| formula | symmetry | case | method | remark | result | expt. |
|---|---|---|---|---|---|---|
| Cs2AgCl7 | I4/mmm | +2.4% uniaxial strain along [001], other dimensions held | DFT-HSE06 | - | calculated Eg^dir 1.867 eV | - |
| Zr3In | No. 194 | - | DFT-HSE06 | without LO-TO splitting | highest phonon wavenumber at q = 0 (without LO–TO splitting) 208 1/cm | - |
| ScHfN | No. 187 | - | DFT-HSE06 | - | single-crystal elastic constant C33 249.9 GPa; single-crystal elastic constant C44 57.02 GPa; Poisson's ratio (Voigt–Reuss–Hill average) 0.233; polycrystalline longitudinal sound velocity 5.499 km s⁻¹; shear sound speed (polycrystalline) 3.243 km s⁻¹; ΘD (elastic) 429.4 K | - |
| ZrAuZn4 | P6/mmm | - | DFT-r2SCAN | - | cell length a 4.283 angstrom; unit-cell parameter c 6.026 angstrom; D_calc 9.534 g/cm^3; average distance from each atom to its closest neighbor 2.614 angstrom | - |
| chalcopyrite CuGaTe2 | No. 122 | +3% [100] uniaxial strain, lateral dimensions fixed | DFT-r2SCAN | - | energy relative to the unstrained structure 5.852 meV/atom; longitudinal stress in uniaxial tension (+) or compression (−) 2.252 GPa | - |
| ordered SrRu2Si1.5Ge0.5 | No. 38 | P = 5 GPa | DFT-r2SCAN | - | cell length a 5.969 angstrom; unit-cell edge length b 5.966 angstrom; unit-cell parameter c 9.863 angstrom; D_calc 6.963 g/cm^3; average distance from each atom to its closest neighbor 2.533 angstrom; min. Ru–1NN distance 2.346 angstrom | - |
| ZrTi3S8 | R-3m | - | DFT-PBEsol | - | ΘD (elastic) 366.5 K | - |
| TiS2 | No. 160 | - | GFN1-xTB (tight binding) | doubtful: it relaxed to a cell whose proportions differ from the given one's by over 8% | electronic DOS in a window of about ±0.2 eV centered on the Fermi energy 1.354 states/eV per atom; avg. Fermi velocity vF 0.556 10⁵ m/s | - |
| SrMg | No. 221 | - | DFT-r2SCAN | - | cell length a 4.197 angstrom; D_calc 2.514 g/cm^3; average distance from each atom to its closest neighbor 3.635 angstrom | - |
| Fr2AgBiBr3Cl3 | No. 42 | - | DFT-PBEsol | - | orientationally averaged effective hole mass (harmonic average) 0.353 m0; Γ-point frequency of the computational cell's topmost phonon branch 236.1 1/cm | - |
| CrAl2ScN | P4/mmm | on the lattice of CrFe2ScN | DFT-r2SCAN | - | total magnetic moment per atom 0.34 Bohr magnetons per atom | - |
| ErCu4Zn | F-43m | - | HISS | - | total magnetic moment per atom 0.51 Bohr magnetons per atom | - |
| La3CuNi | No. 63 | - | rev-vdW-DF2 | doubtful: it includes the strain energy of another functional's geometry | formation energy per atom -0.15 eV atom⁻¹ | - |
| TeS2 | No. 164 | (0001) biaxial strain, ε = -1.5% | HSE06+D3(BJ) | - | calculated Eg^dir 0.917 eV | - |
| BeCaSSe | No. 156 | - | MACE-MPA-0 (machine-learned potential) | - | softest optical mode frequency at q = 0 (negative if unstable) 68.52 1/cm | - |
| WTiSi | No. 59 | - | PBEsol+DMFT | - | largest persistent d-electron local moment in the paramagnet 0.108 Bohr magnetons; largest instantaneous d-shell magnetic moment 1.631 Bohr magnetons; m*/m_band 1.107 | - |
| YScAlN3 | C2/m | - | DFT-HSE06 | - | formation energy per atom -1.56 eV atom⁻¹ | - |
| ordered AlSb0.6As0.4 | No. 8 | (001) biaxial strain, ε = +2.25% | DFT-HSE06 | - | softest optical mode frequency at q = 0 (negative if unstable) 66.78 1/cm | - |
| RuGe2 | No. 12 | -1% axial strain in the [100] direction | PET-MAD-S 1.6 (machine-learned potential) | - | average volume per atom 15.5 Å³/atom | - |
| Mg2Mn2S3Te | Pm | - | DFT (LDA) | - | average volume per atom 18.8 Å³/atom | - |
| Al2BP3 | No. 156 | - | DFT-PBEsol | - | average volume per atom 17.4 Å³/atom | - |
| ordered Cd0.25Hg0.375Zn0.375Te | No. 156 | - | DFT-PBEsol | without LO-TO splitting | highest phonon wavenumber at q = 0 (without LO–TO splitting) 185 1/cm | - |
| Sb2AlNAs2 | No. 156 | - | DFT-r2SCAN | without LO-TO splitting | highest phonon wavenumber at q = 0 (without LO–TO splitting) 400 1/cm | - |
| Ga2NP | No. 156 | (10-10) biaxial strain, ε = +1.2% | DFT (LDA) | doubtful: the average over energy may be far from the value at the Fermi level itself, and can even change the other way | electronic DOS in a window of about ±0.2 eV centered on the Fermi energy 0.087 states/eV per atom | - |
| RhRuAl2 | Fm-3m | - | DFT-PBEsol | - | single-crystal elastic constant C44 128.4 GPa; Poisson's ratio (Voigt–Reuss–Hill average) 0.253; polycrystalline longitudinal sound velocity 6.912 km s⁻¹; shear sound speed (polycrystalline) 3.975 km s⁻¹; ΘD (elastic) 557.5 K | - |
| HfZrPd3Ag | Imm2 | - | DFT-PBEsol | - | electronic DOS in a window of about ±0.4 eV centered on the Fermi energy 0.430 states/eV per atom; Γ-point frequency of the computational cell's topmost phonon branch 195.4 1/cm; enthalpy of mixing ΔH_mix from the P4mm end members Hf2Pd3Ag and Zr2Pd3Ag 0.025 meV/atom | - |
| Na2ScSbTe4 | No. 10 | - | DFT (LDA) | - | average volume per atom 28.3 Å³/atom | - |
| BaBi2ZrO6 | No. 148 | - | DFT-PBEsol | doubtful | orientationally averaged effective hole mass (harmonic average) 1.376 m0 | - |
| ZnGeN2 | No. 194 | - | DFT-HSE06 | doubtful | calculated Eg^dir 0.575 eV | ZnGeN2 (Pna21): band gap 3.2 eV (powder, diffuse reflectance at room temperature) |
| Zr3SSe5 | No. 156 | (0001) biaxial strain, ε = -1% | PET-OMat-S+D3(BJ) (machine-learned potential) | - | average volume per atom 23.6 Å³/atom | - |
| GaAl2PAs2 | No. 119 | -1% axial strain in the [001] direction | DFT-PBEsol | - | energy relative to the unstrained structure 0.529 meV/atom; longitudinal stress in uniaxial tension (+) or compression (−) -0.736 GPa | - |
| Sr2ZrAlO6 | No. 225 | - | MACE-MPA-0 (machine-learned potential) | without LO-TO splitting | highest phonon wavenumber at q = 0 (without LO–TO splitting) 722 1/cm | - |